Simulation summary

monoclinic Li6CdGe3Te2Se4S4 (C2, No. 5); DFT (r2SCAN); theoretical density: 3.73 g/cm³; energy above the lowest-energy combination of other phases: 15 meV atom⁻¹; cohesion energy: 3.32 eV per atom
rhombohedral TlSbO3 (R3m, No. 160); an optimally tuned hybrid (PBE-based); tuned percentage of short-range HF exchange: 45.2 %; quadratic spread of the Wannier function used to tune the functional: 2.38 Å²
Tl3AsO4 (P63); HSEsol; average volume per atom: 21.2 Å³/atom
triclinic Cs4MgS3 (P-1, No. 2); hybrid DFT (HSE06); calculated min. direct gap: 2.78 eV; calculated band gap including spin-orbit coupling: 2.78 eV
trigonal La3Ga5SnO14 (P321, No. 150); hybrid DFT (HSE06); average volume per atom: 13.3 Å³/atom; vs lab value: volume = 13.19 Å³/atom (diffraction)
tetragonal LiAgBeSiS4 (I-4, No. 82), P-for-S substitution; the study of a defect (r2SCAN, along one configuration coordinate); RT width of the acceptor PL band: 0.37 eV; HR factor of the defect: 6.8
hexagonal MnPtGa (P63/mmc), (10-13) surface; DFT (r2SCAN); surface formation energy: 1.33 J/m2
tetragonal KRhTe (P4/nmm, No. 129); r2SCAN+rVV10; average volume per atom: 26.3 Å³/atom
rhombohedral RhPdCu2ZnAl3 (R3m, No. 160); DFT (r2SCAN); theoretical density: 7.56 g/cm³; energy above the lowest-energy combination of other phases: 50 meV atom⁻¹; cohesion energy: 4.28 eV per atom; DOS at E_F: 0.27 per eV per atom
orthorhombic MgBeAlF7 (Cmce, No. 64); hybrid DFT (HSE06); calculated min. direct gap: 9.50 eV; theoretical density: 2.83 g/cm³; energy above the lowest-energy combination of other phases: 48 meV atom⁻¹
trigonal TaMoC (P-3m1, No. 164); DFT (PBEsol); magnetization M: 0.00 μ_B/atom
SrNi4B (P6/mmm), interstitial H; DFT (r2SCAN); interstitial hydrogen binding energy: 0.62 eV; partial atomic volume of a single added H atom: 2.7 Å3; net cell magnetic moment change ΔM for one added H atom: 0.00 Bohr magnetons
orthorhombic BaCuScTe3 (Cmcm, No. 63); hybrid DFT (HSE06); calculated min. direct gap: 1.27 eV; calculated band gap including spin-orbit coupling: 0.61 eV
tetragonal Sr2CaGa2S5F2 (I-4m2, No. 119); hybrid DFT (HSE06); calculated E_gap: 0.24 eV
cubic Pd8H7 (Fm-3m, No. 225); DFT (r2SCAN); bulk modulus B: 185 GPa
tetragonal ScZrN2 (P4/nmm, No. 129); DFT (r2SCAN); average volume per atom: 11.7 Å³/atom
tetragonal TlAl7P8S32 (I-4, No. 82); HSE06+D3; magnetization M: 0.00 μ_B/atom
orthorhombic K2SrTeI2 (Ibam, No. 72); r2SCAN+rVV10; conduction-band effective mass: 0.61 m_e
MgHfO3 (Pna21); DFT (r2SCAN); shear modulus G: 99 GPa; Young modulus: 243 GPa
trigonal Na3Ge3SbSi2O14 (P321, No. 150); DFT (r2SCAN); energy gain upon hole self-trapping: 1.45 eV; hole polaron level depth (ε_pol − E_VBM): 2.98 eV
tetragonal Li2Zn5TiS8 (P-4, No. 81), Cu interstitial defect; DFT (r2SCAN) (remark: with one Li atom pushed out of its site, may include the filling of a band); interstitial copper binding energy: 0.11 eV
hexagonal Re6RuCN2 (P-6m2, No. 187), rich: C; DFT (r2SCAN); γ (most stable face and termination, C-rich limit): 1.21 J/m2; work function Φ for the most stable facet and termination at the C-rich limit: 6.84 eV
Y11AuGa20O48 (C2); r2SCANh; formation energy from the elements: -2.70 eV per atom
rhombohedral TiWC2 (R-3m, No. 166); DFT (r2SCAN); theoretical density: 10.48 g/cm³; energy above the lowest-energy combination of other phases: 72 meV atom⁻¹; cohesion energy: 7.51 eV per atom; DOS at E_F: 0.16 per eV per atom
orthorhombic Cs5BiNbO3 (Cmc21, No. 36); r2SCAN+rVV10; magnetization M: 0.00 μ_B/atom
cubic Ir3Pb7 (Im-3m, No. 229), no spin; DFT (r2SCAN); bulk modulus B: 91 GPa
Cs3Pt4Sn2 (Fmm2); r2SCAN+rVV10; average volume per atom: 38.7 Å³/atom
CuNiPtTe3 (C2/m), (001) surface, no spin; r2SCAN+rVV10; E_vac − E_F: 4.67 eV
orthorhombic CdZnBe2Te4 (Pmn21, No. 31); r2SCAN+rVV10; average volume per atom: 26.6 Å³/atom
NdRuSiF (P4/nmm); DFT (r2SCAN); formation energy from the elements: -2.02 eV per atom
tetragonal UOTe (P4/nmm, No. 129); DFT (r2SCAN); shear modulus G: 44 GPa; Young modulus: 106 GPa
triclinic Be4Si4SbAs7 (P1, No. 1); hybrid DFT (HSE06); calculated min. direct gap: 1.53 eV; calculated band gap including spin-orbit coupling: 1.16 eV; theoretical density: 4.23 g/cm³; energy above the lowest-energy combination of other phases: 30 meV atom⁻¹